- 1T-niobium ditelluride (P-3m1, #164): rev-vdW-DF2 lattice parameter along the a axis 3.672 Å, unit cell dimension c 6.798 Å, mass density 7.282 g cm⁻³, mean NN distance 2.805 Å, Nb–neighbour distance averaged over the 6 closest atoms 2.805 Å; vs experiment: NbTe2 (P-3m1): a = 3.66 Å (nanostructure); NbTe2 (monoclinic, distorted octahedral, C2/m): density = 7.37 g/cm³